Calculated properties

WC run on Ru₅Ta₄Ti in P4/mmm (remark: doubtful: it includes the strain energy of another functional's geometry) finished: formation energy = -0.38 eV/atom
PW91 run on CaAg in Cmcm (remark: doubtful: it includes the strain energy of another functional's geometry) finished: formation energy = -0.37 eV/atom; vs lab value: formation enthalpy = -56 kJ/mol (by solution calorimetry)
GGA-PBEsol run on NbTiN₂ in I4₁/amd (remark: doubtful: it includes the strain energy of another functional's geometry) finished: formation energy = -1.78 eV/atom
RPBE run on ordered GeZr₀.₅Ti₀.₅O₃ in P4mm (remark: doubtful: it includes the strain energy of another functional's geometry) finished: formation energy = -2.00 eV/atom